First-principles data

NaLaW2O8 in C2 by DFT-r2SCAN -> cell length a 7.588 Å, b 11.55 Å, c lattice constant 5.365 Å
GeSi7 in Pm by DFT-PBEsol -> cell length a 7.721 Å, b 3.866 Å, c lattice constant 10.91 Å
SrZrAs2 in R-3m by DFT-PBEsol -> cell length a 3.978 Å, c lattice constant 21.08 Å
L10 PdHg, Al-for-Hg substitution, substitution level 1/16 by DFT-PBEsol -> cell length a 3.016 Å, c lattice constant 3.721 Å, doped-site bond distance d_avg, averaged over the 12 nearest neighbours 2.816 Å, change in average atomic volume -0.894 %
Mn3Ir in P63/mmc, Mo substituting for Mn, 8.33% Mo by DFT-PBE (remark: doubtful) -> cell length a 5.213 Å, c lattice constant 4.111 Å, doped-site bond distance d_avg, averaged over the 12 nearest neighbours 2.602 Å, change in average atomic volume 3.518 %
TaNbC2 in P-6m2 by DFT-PBEsol -> cell length a 3.683 Å, c lattice constant 4.390 Å
PtNiGeSi in P21/m by DFT-PBE -> cell length a 5.478 Å, b 3.551 Å, c lattice constant 5.987 Å, mass density 10.11 g/cc, nearest-neighbor distance averaged over all atoms 2.359 Å, lattice angle β of the conventional cell 90.20 °
PtPd2NiSi4 in Pm, Au-for-Pd substitution (next to 2 Pd, 2 Pt and 6 Si), 25% Au doping by DFT-PBEsol -> cell length a 5.478 Å, b 3.522 Å, c lattice constant 5.906 Å, doped-site bond distance d_avg, averaged over the 10 nearest neighbours 2.710 Å, change in average atomic volume 1.865 %
InAl2As3 in P3m1, Zn-for-Al substitution (site 2 of 2), substitution level 1/8 by DFT-PBEsol -> cell length a 4.092 Å, c lattice constant 10.12 Å, doped-site bond distance d_avg, averaged over the 4 nearest neighbours 2.457 Å, change in average atomic volume -0.571 %
PbSi3C4 in P3m1 by DFT-PBE -> cell length a 3.245 Å, c lattice constant 10.81 Å
zinc chromite in I41/amd, N-for-O substitution, substitution level 1/16 by DFT-r2SCAN -> cell length a 5.903 Å, c lattice constant 8.232 Å, doped-site bond distance d_avg, averaged over the 4 nearest neighbours 1.943 Å, change in average atomic volume -0.257 %
K2TaNbO6 in R3m, Hf substituting for Nb, 1 in 4 by DFT-PBE -> cell length a 5.738 Å, c lattice constant 14.08 Å, doped-site bond distance d_avg, averaged over the 6 nearest neighbours 2.090 Å, change in average atomic volume 1.112 %
HfPtSi in Pnma, Au substituting for Pt, 25% Au by DFT-PBEsol -> cell length a 6.541 Å, b 3.897 Å, c lattice constant 7.531 Å, doped-site bond distance d_avg, averaged over the 4 nearest neighbours 2.538 Å, change in average atomic volume 1.361 %
Sc2InN3 in P-3m1, Hf-for-Sc substitution (site 1 of 2), substitution level 1/12 by DFT-PBE -> cell length a 3.244 Å, c lattice constant 15.85 Å, doped-site bond distance d_avg, averaged over the 6 nearest neighbours 2.225 Å, change in average atomic volume 0.104 %
Ga5AlP3As3 in P1 by DFT-PBEsol -> cell length a 3.923 Å, b 7.852 Å, c lattice constant 8.781 Å
HgPSe3 in C2/c by r2SCAN+D3(BJ) -> cell length a 6.573 Å, b 11.45 Å, c lattice constant 13.69 Å, mass density 6.104 g/cc, nearest-neighbor distance averaged over all atoms 2.267 Å, lattice angle β of the conventional cell 98.28 ° [experimental value: a = 6.545, b = 11.377, c = 13.61 Å (X-ray diffraction, on the paper's own axes), density 6.2 g/cm³ (monoclinic, calculated from X-ray cell)]
fluorite calcium fluoride, Ag-for-Ca substitution, substitution level 1/8 by DFT-PBE -> cell length a 5.525 Å, doped-site bond distance d_avg, averaged over the 8 nearest neighbours 2.410 Å, change in average atomic volume 0.504 %
Na2LiRh3O6 in C2/m by DFT-r2SCAN -> cell length a 5.364 Å, b 9.284 Å, c lattice constant 5.301 Å
HfTiN2 in P4/mmm by DFT-PBEsol -> cell length a 3.095 Å, c lattice constant 4.362 Å, mass density 10.11 g/cc, nearest-neighbor distance averaged over all atoms 2.181 Å, smallest interatomic separation 2.181 Å
Li2MnCoP2 in P-4m2 by DFT-PBE -> cell length a 3.706 Å, c lattice constant 5.882 Å, mass density 3.900 g/cc, nearest-neighbor distance averaged over all atoms 2.354 Å, mean Mn–neighbor distance (4 nearest neighbors) 2.224 Å
SiO2 in Fd-3m by DFT-PBEsol -> cell length a 7.436 Å, mass density 1.941 g/cc, nearest-neighbor distance averaged over all atoms 1.610 Å, mean Si–neighbor distance (4 nearest neighbors) 1.610 Å [experimental value: a = 7.12 Å (β-cristobalite, pseudocubic), density 2.2 g/cm³ (β-cristobalite)]
A-type Lu2O3 in P-3m1 by DFT-PBE -> cell length a 3.564 Å, c lattice constant 5.763 Å, mass density 10.42 g/cc, nearest-neighbor distance averaged over all atoms 2.217 Å, smallest interatomic separation 2.143 Å [experimental value: Lu2O3 (Ia-3): density 9.4 g/cm³ (powder)]
Ga3AlAs4 in Pmm2, Ge-for-Al substitution, substitution level 1/4 by DFT-PBEsol -> cell length a 4.035 Å, b 8.071 Å, c lattice constant 5.711 Å, doped-site bond distance d_avg, averaged over the 4 nearest neighbours 2.507 Å, change in average atomic volume 1.027 %
zinc telluride in I-4m2, +1.2% biaxial strain in the (001) plane by DFT-PBE -> cell length a 4.423 Å, c lattice constant 6.065 Å